{"compound": "ordered Sn0.125Si0.875", "space_group": "Amm2", "method": "LAK", "remark": "doubtful: it includes the strain energy of another functional's geometry", "heat of formation [eV per atom]": 0.1}
{"compound": "In2GaN2As", "space_group": "P3m1", "system": "+2% uniaxial strain along [0001], other dimensions held", "method": "DFT (PBE)", "strain energy per atom [meV per atom]": 3.665, "σ (uniaxial, tension positive) [GPa]": 3.277}
{"compound": "CsCl-type CuZr", "system": "+3% biaxial strain in the (111) plane", "method": "PET-OMat-S (machine-learned potential)", "strain energy per atom [meV per atom]": 16.60, "average in-plane stress (tensile positive) [GPa]": 5.037}
{"compound": "FePS3", "space_group": "C2/m", "method": "rev-vdW-DF2", "remark": "not the ground state", "mean atomic volume [Å³ per atom]": 19, "lab value": "volume 19.73 Å³/atom (diffraction)"}
{"compound": "GeSiN2O", "space_group": "Cc", "method": "DFT (PBEsol)", "heat of formation [eV per atom]": -1.2}
{"compound": "Si11C", "space_group": "Pm", "system": "+0.5% biaxial strain in the (001) plane", "method": "DFT-LDA", "density of states within about 0.4 eV of the Fermi energy [states/eV per atom]": 0.062}
{"compound": "GaAlNSb", "space_group": "Pmm2", "method": "RPBE", "density of states within about 0.2 eV of the Fermi energy [states/eV per atom]": 0.296, "mean Fermi velocity ⟨v_F⟩ [10⁵ m/s]": 7.696}
{"compound": "Bi2S3", "system": "2D sheet, +6% uniaxial strain along a shortest lattice vector, other dimensions held", "method": "DFT (PBE)", "strain energy per atom [meV per atom]": 21.33, "σ_2D (uniaxial, tensile positive) [N/m]": 3.909}
{"compound": "CdZnO2", "space_group": "P3m1", "system": "+1% biaxial strain in the (0001) plane", "method": "MACE-MPA-0 (machine-learned potential)", "min. optical phonon freq. at Γ (imag. as negative) [cm⁻¹]": 69.80}
{"compound": "YScInN3", "space_group": "I4mm", "system": "-1% biaxial strain in the (100) plane", "method": "SCAN", "strain energy per atom [meV per atom]": 3.908, "average in-plane stress (tensile positive) [GPa]": -4.273}
{"compound": "MoRe3", "space_group": "Pmm2", "method": "MACE-MPA-0 (machine-learned potential)", "mean atomic volume [Å³ per atom]": 15}
{"compound": "Ag2CuSn", "space_group": "Pm", "method": "DFT (PBEsol)", "density of states within about 0.4 eV of the Fermi energy [states/eV per atom]": 0.260}
{"compound": "NdBO3", "space_group": "Pnma", "system": "at 3 GPa", "method": "DFT (PBEsol)", "net magnetic moment μ [μB/atom]": 0.6}
{"compound": "Si2GeO6", "space_group": "C222", "system": "+1.6% uniaxial strain along [100], other dimensions held", "method": "HSE06@PBE", "calculated minimum direct band gap [eV]": 6.379}
{"compound": "CaMgOS", "space_group": "R3m", "system": "at 7.5 GPa", "method": "GW (G0W0@PBEsol)", "calculated bandgap [eV]": 4.0}
{"compound": "Pb3SO6", "system": "sheet", "method": "DFT (PBEsol)", "calculated minimum direct band gap [eV]": 2.795}